Computed values

| compound | space group | system | lab value | functional | volume per atom [Å3/atom] |
|---|---|---|---|---|---|
| TaCo2Ni | P4/mmm | - | - | MACE-MPA-0 (machine-learned potential) | 12.2 |
| InGa3NAs3 | Pm | - | - | MACE-MPA-0 (machine-learned potential) | 21.5 |
| tetragonal Al2GeS | I-42d | -0.5% biaxial strain in the (110) plane | - | SevenNet-l3i5 (machine-learned potential) | 22.7 |
| half-Heusler ZrPdGe | - | - | - | PET-OMat-S (machine-learned potential) | 19.6 |
| BaLaS2 | C2/m | - | - | r2SCAN+SOC | 28.7 |
| rhombohedral ordered MgS0.2Se0.2Te0.6 | R3m | -1.6% uniaxial strain along [0001] | - | PET-MAD-S 1.6+D3(BJ) (machine-learned potential) | 29.0 |
| orthorhombic SrNi2Zn2 | Fmmm | - | - | HSE06 | 17.8 |
| monoclinic IrPtRh2 | P2/m | - | - | r2SCAN+SOC | 14.2 |
| tetragonal ordered MgS0.5Te0.5 | I-42d | at 2 GPa | - | HSE06 | 26.5 |
| tetragonal PbGeSe2 | P4/nmm | - | - | r2SCAN+rVV10 | 25.9 |
| 3R-niobium diselenide | - | +1% biaxial strain in the (0001) plane | unstrained NbSe2 (R3m): volume 21.62 Å³/atom (diffraction) | BEEF-vdW | 24.1 |
| orthorhombic tin dioxide (SnO2) | Pnma | - | SnO2 (P42/mnm): volume 11.92 Å³/atom (diffraction) | r2SCAN+rVV10 | 11.5 |
| ZrNbV4 | F-43m | -0.5% uniaxial strain along [111] | - | PET-OMAD-S (machine-learned potential) | 15.3 |
| SrHfN2 | P4/nmm | - | - | PET-OMat-S (machine-learned potential) | 16.9 |
| monoclinic Ga2ScAsS3 | Cm | - | - | r²SCAN | 24.6 |
| AgCuAl6 | Fm-3m | - | - | EAM (force field) | 16.1 |
| monoclinic Al5N2AsSb2 | Cm | - | - | r²SCAN | 18.6 |
| VMo2B2 | P4/mbm | - | - | PBEsol | 10.6 |
| orthorhombic SrCd2O3 | Cmmm | - | - | HSE12s | 16.1 |
| monoclinic ordered Sn0.25Si0.75O2 | C2/m | - | - | PBEsol | 8.8 |
| rhombohedral ordered Cd0.8Zn0.2S0.8Se0.2 | R3m | - | - | Stillinger-Weber (force field) | 24.4 |
| tetragonal HfTiWN3 | I4mm | - | - | SG4 | 10.3 |
| tetragonal BaCu2Si2N | I4/mmm | - | - | r2SCAN+rVV10 | 16.4 |
| monoclinic ordered Cs0.5Rb0.5PF4 | C2 | - | - | LDA | 17.7 |
| XeF2 | I4/mmm | at 4 GPa | - | rVV10 | 17.8 |
| rhombohedral Ba3NiO4 | R-3c | -1.2% uniaxial strain along [11-20] | - | r²SCAN | 18.4 |
| trigonal ordered Ga0.5Al0.5Te0.125Se0.875 | P3m1 | +2% uniaxial strain along [11-20] | - | PET-MAD-S 1.6+D3(BJ) (machine-learned potential) | 25.5 |
| B1 magnesium selenide | - | - | - | r²SCAN | 20.5 |
| monoclinic Al2Ga2N3P | Cm | - | - | LDA | 12.6 |
| rhombohedral HgTlAs3O6 | R3 | - | - | HSE06 | 19.9 |
| monoclinic Li2CdSnTe3Se | Cm | - | - | PET-MAD-S 1.6 (machine-learned potential) | 31.0 |
| tetragonal NiRhAl2 | P4/mmm | - | - | HSE06 | 12.6 |